Calculated properties

crystal & symmetry & system & measured & functional & mean atomic volume [Å3/atom] \\
\hline
Sr$_2$AgAuCu$_2$Si$_4$ & C222 & - & - & DFT-HSE06 & 19 \\
YRuIrSi2 & I-4m2 & - & - & DFT-r2SCAN & 16 \\
Y$_3$Pd$_2$Al & P4/mmm & - & - & r2SCAN+SOC & 22 \\
Nb$_3$CoMo$_4$ & P4/mmm & - & - & MACE-MPA-0 (machine-learned potential) & 16 \\
CsRbV2P4 & F-43m & - & - & DFT-r2SCAN & 32 \\
ordered ZrS$_{1.5}$Se$_{0.5}$ & Pm & - & - & r2SCAN+rVV10 & 24 \\
NaIn$_3$P$_2$Te$_2$ & P-4m2 & -3% equibiaxial strain in (001) & - & r2SCAN+rVV10 & 30 \\
ilmenite-type zinc metatitanate & - & - & - & DFT-PBEsol & 10 \\
Au$_6$InSn & P-6m2 & - & - & DFT-r2SCAN & 19 \\
Ru$_2$CuAl & Pmmm & - & - & PET-OMAD-S (machine-learned potential) & 13 \\
Ir$_2$InPb & P4/mmm & - & - & DFT-PBEsol & 18 \\
Ba$_3$InO & Pm-3m & - & - & rMS-RPBEl & 34 \\
AlB2N3 & Imm2 & -1% biaxial strain in the (010) plane & - & optB88-vdW & 7 \\
Na3AgBr3I & Cm & - & - & DFT-r2SCAN & 36 \\
TiAu$_2$Cd & Fm-3m & - & - & PET-OMat-S (machine-learned potential) & 18 \\
Mo$_3$Co$_3$Al$_2$ & R32 & pressure: 8 GPa & - & DFT-HSE06 & 13 \\
NaLuPo$_2$ & R-3m & +0.8% strain applied along the [11-20] axis & - & DFT-PBEsol & 32 \\
Ag$_2$CaSnSe$_4$ & I-42m & - & - & DFT-PBEsol & 28 \\
ordered Sn$_{0.4}$Si$_{0.1}$Ge$_{0.5}$ & Imm2 & - & - & DFT-HSE06 & 27 \\
B1 calcium polonide & - & - & - & revTPSS & 35 \\
lithium hydroselenide (LiHSe) & Cc & -0.8% strain applied along the [001] axis & - & MS1 & 18 \\
Hg2Cd2Se3Te & P-4m2 & - & - & MS1 & 31 \\
ordered Sn$_{0.125}$Ge$_{0.75}$Si$_{0.125}$ & P3m1 & pressure: 1.5 GPa & - & N12 & 23 \\
Ni3Al2Bi & P-6m2 & - & - & SevenNet-0 (machine-learned potential) & 16 \\
CuSbS & Pmn2$_1$ & - & - & GAM & 21 \\
Ba$_2$RuRhPb$_2$ & P-4m2 & - & - & PET-MAD-S 1.6 (machine-learned potential) & 30 \\
CaMg$_2$Bi$_2$ & P-3m1 & +0.75% equibiaxial strain in (0001) & unstrained CaMg2Bi2 (P-3m1): volume 29.57 Å³/atom (173 K, diffraction) & PET-OMAD-S (machine-learned potential) & 30 \\
Ti$_2$CoAl$_2$ & P-1 & - & - & DFT-HSE06 & 14 \\
In$_2$Ga$_2$AsP$_3$ & R3m & pressure: 2 GPa & - & DFT-HSE06 & 23 \\
PbClI & P3m1 & - & - & r2SCAN+rVV10 & 36 \\
IrRhPt$_{10}$ & I4/mmm & pressure: 1.5 GPa & - & SG4 & 15 \\
AgCuAl2S4 & I-42m & - & - & HISS & 20 \\